DFT results

DFT (PBEsol) gives BaHfSn₂O₆ in P4mm, No. 99 a m_e* of 0.51 mₑ. SevenNet-0 (machine-learned potential) gives BaLaO₆I in P312, No. 149 an elastic stiffness coefficient c44 of 26.15 GPa, a Hill-averaged Poisson ratio of 0.320, a polycrystalline longitudinal elastic wave velocity v_l of 4.505 km s⁻¹, a polycrystalline transverse sound velocity of 2.316 km s⁻¹ and an elastic-constant Debye temperature T_D of 293.0 K. PET-OMat-S (machine-learned potential) predicts that MnPd₃PtNi₃ in P4̄m2, No. 115 has an atomic volume of 13.5 A^3/atom. GFN1-xTB (tight binding) predicts that anatase (titanium(IV) oxide) (-1.5% [100] uniaxial strain, lateral dimensions fixed) has a strain energy of 1.646 meV per atom and a uniaxial stress (+ tensile, − compressive) of -3.585 GPa. RS-DDH predicts that Rb2TlPO4 in Imm2 has a theoretical band gap of 6.27 eV. DFT (r2SCAN) gives LaMnAl₆ in P4/mmm, No. 123 (spins antiparallel between neighbouring (001) planes) a magnetic moment per atom of 0.00 μ_B/atom. DFT (PBEsol) gives Mo₃VS₈ in P6̄m2, No. 187 a density of states N(E) averaged over approximately E_F ± 0.4 eV of 0.182 states/eV per atom, a spin polarization around the Fermi energy of -11.89 % and a largest on-site spin moment of 0.561 μB. hybrid DFT (HSE06) gives ZrGaAl₂ in P4/mmm, No. 123 a density of states N(E) averaged over approximately E_F ± 0.2 eV of 0.436 states/eV per atom, a Fermi velocity averaged over the Fermi surface of 7.180 10⁵ m/s, a modulus of rigidity (Hill average) of 58.44 GPa, an E_Hill of 148.0 GPa, an elastic stiffness coefficient c11 of 180.4 GPa and an elastic stiffness coefficient c12 of 80.73 GPa. PET-OMat-S (machine-learned potential) predicts that NaBaCdAs in P4/nmm, No. 129 has a lowest zone-centre optic mode frequency (negative when imaginary) of 23.59 1/cm. hybrid DFT (HSE06) gives Co2Cu3Fe3 in Pm a magnetic moment per atom of 1.60 μ_B/atom. AK13 gives Ga₂AlB₂As₅ in Cm, No. 8 ((010) biaxial strain, ε = -1%) a hole effective mass (harmonic mean over directions) of 0.244 mₑ. TASK predicts that LiNbO3-type lithium metatantalate (+2% [11̄00] uniaxial strain, lateral dimensions fixed) (remark: doubtful) has a m_e* of 0.92 mₑ. SevenNet-0 (machine-learned potential) predicts that ordered MnNi₂Si₀.₅Ge₀.₅ in P4/mmm, No. 123 (remark: without LO-TO splitting) has a highest optical phonon frequency at Γ of 267 1/cm. DFT (r2SCAN) predicts that La₂GaTe in R3̄m, No. 166 has a density of states N(E) averaged over approximately E_F ± 0.2 eV of 0.610 states/eV per atom, a Fermi velocity averaged over the Fermi surface of 3.677 10⁵ m/s, a modulus of rigidity (Hill average) of 22.10 GPa, an E_Hill of 58.07 GPa, an elastic stiffness coefficient c11 of 76.83 GPa and an elastic stiffness coefficient c12 of 31.12 GPa. DFT (PBEsol) predicts that Ti₄MoGa in P4/mcc, No. 124 has a density of states N(E) averaged over approximately E_F ± 0.4 eV of 1.234 states/eV per atom, a modulus of rigidity (Hill average) of 35.21 GPa, an E_Hill of 97.00 GPa, an elastic stiffness coefficient c11 of 163.8 GPa, an elastic stiffness coefficient c12 of 128.8 GPa and an elastic stiffness coefficient c13 of 98.81 GPa. DFT (PBEsol) predicts that ordered Cd₀.₈Hg₀.₂Se₀.₄Te₀.₆ in R3m, No. 160 ([112̄0] axis strained uniaxially by +3.6%) has an atomic volume of 32.2 A^3/atom. hybrid DFT (HSE06) predicts that Mg₂Zn₅Se₂Te₅ in R3m, No. 160 has a theoretical direct gap E_g,dir of 1.582 eV. rMS-RPBEl predicts that Rb₂SBr₄ in I4/mmm, No. 139 (strained +3% in shear between [100] and [001]) has a strain energy of 0.318 meV per atom and a τ_shear of 0.075 GPa. r²SCAN+D3(BJ) gives Ga2As2Se3Te3 in P2/m an atomic volume of 24.9 A^3/atom. DFT (PBEsol) gives MoNi3 in P63/mmc a density of states N(E) averaged over approximately E_F ± 0.2 eV of 1.050 states/eV per atom. SCAN+rVV10 predicts that Sc₅BiTe₄ in Immm, No. 71 has an E_f of -1.15 eV/atom. hybrid DFT (HSE06) predicts that PtCo₄Ni₃ in P3m1, No. 156 has a magnetic moment per atom of 1.38 μ_B/atom. HSE06+D3(BJ) predicts that HfZrMoS₆ in P3̄1c, No. 163 has a largest on-site spin moment of 1.721 μB. DFT (r2SCAN) predicts that Ni₂CuIn₅ in Imm2, No. 44 (external pressure of 16 GPa) has a maximum first-shell In–neighbour separation r_max of 3.036 angstrom and a relative change in volume ΔV/V_0 of -15.54 %. r²SCAN+D3(BJ) gives SrBi₄O₆Br₂ in I4/mmm, No. 139 an elastic stiffness coefficient c33 of 35.44 GPa, an elastic stiffness coefficient c44 of 23.67 GPa and a Hill-averaged Poisson ratio of 0.234. rev-vdW-DF2 gives 1T'-tantalum(IV) telluride (under biaxial strain of +3% in the (100) plane, other dimensions fixed) a theoretical band gap of 0.00 eV. When unstrained TaTe2 (C2/m) is measured, the band gap is 0 eV (metallic, no gap). MACE-MPA-0 (machine-learned potential) gives MnFeCo2Pb2 in Pmc21 a lowest zone-centre optic mode frequency (negative when imaginary) of -25.56 1/cm. hybrid DFT (HSE06) gives Ni₇Ag₂ in P6̄2m, No. 189 (remark: doubtful: the cell isn't fully relaxed) a theoretical band gap of 0.00 eV. DFT (r2SCAN) gives Sc₃SiS₂ in Immm, No. 71 ((001) biaxial strain, ε = -1%) a density of states N(E) averaged over approximately E_F ± 0.2 eV of 0.292 states/eV per atom, a strain energy of 2.378 meV per atom and a half-trace of the in-plane stress tensor (compression negative) of -2.079 GPa. r²SCAN+D3(BJ)+SOC predicts that Ba2Nb5O9 in P4/mmm (+0.75% biaxial strain in the (100) plane) has a density of states N(E) averaged over approximately E_F ± 0.4 eV of 0.177 states/eV per atom, a strain energy of 1.969 meV per atom and a half-trace of the in-plane stress tensor (compression negative) of 3.110 GPa. rVV10 predicts that C₁₅H₂₆O₃S in P1, No. 1 (external pressure of 1.5 GPa) has a lattice constant a of 5.133 angstrom, a lattice constant b of 6.266 angstrom, a length of lattice vector c of 11.54 angstrom, a ρ_calc of 1.440 g cm⁻³, a mean NN distance of 1.125 angstrom and a shortest bond length from O to its first coordination sphere of 0.987 angstrom. DFT (PBEsol) predicts that Nd₂Co₂Al in Immm, No. 71 (external pressure of 5 GPa) has an atomic volume of 17.0 A^3/atom.